Cd4S2SeTe (P4mm) by optB88-vdW -> V/N 25.3 Å^3/atom
AgIn (P3m1), +2.4% biaxial strain in the (0001) plane by r2SCAN -> strain energy per atom 4.948 meV/atom, avg. in-plane stress (+ = tension) 1.531 GPa
BaTi2SnO6 (barium titanium tin oxide) (P4/mmm) by PBEsol -> heat of formation -2.76 eV atom⁻¹
CoPtNi2Si4 (Pm) by r2SCAN -> average Co-site bond length (10 nearest neighbors) 2.462 angstrom
tungstic oxide (Pm-3m) by PBE -> calculated energy band gap 0.63 eV; vs measured: WO3 (monoclinic, P21/c): band gap = 2.8 eV
NbMoSe4 (Cm), +1.5% uniaxial strain along [100] by r2SCAN+D3(BJ) -> a 13.00 angstrom, b-axis lattice constant 3.386 angstrom, c 5.869 angstrom, ρ_calc 6.575 g/cm3, average nearest-neighbour interatomic distance 2.547 angstrom, smallest first-neighbour distance of niobium 2.570 angstrom
Ni3Pd3Sn2 (Pmm2) by r2SCAN -> heat of formation -0.24 eV atom⁻¹
tetragonal barium titanium oxide (P4mm), under biaxial strain of +0.75% in the (100) plane by rigid-ion Morse (force field) (remark: doubtful) -> V/N 12.9 Å^3/atom; vs measured: unstrained BaTiO3 (P4mm): volume = 12.86 Å³/atom (diffraction)
ordered In0.25Ga0.75Te (P3m1), uniaxial strain ∥ [1-100]: +0.75% by rVV10 -> V/N 33.0 Å^3/atom
CsMnI3 (P63/mmc), +3.6% shear strain between [1-100] and [0001] by PBE -> magnetic moment 0.00 μ_B/atom
Li2TaNbO6 (lithium tantalum niobium oxide) (R-3) by PBE -> harmonic mean of the directional hole effective masses 1.744 m₀
rhombohedral antimony, under biaxial strain of -2.4% in the (0001) plane by PET-OMat-S (machine-learned potential) -> strain energy per atom 8.742 meV/atom, avg. in-plane stress (+ = tension) -1.916 GPa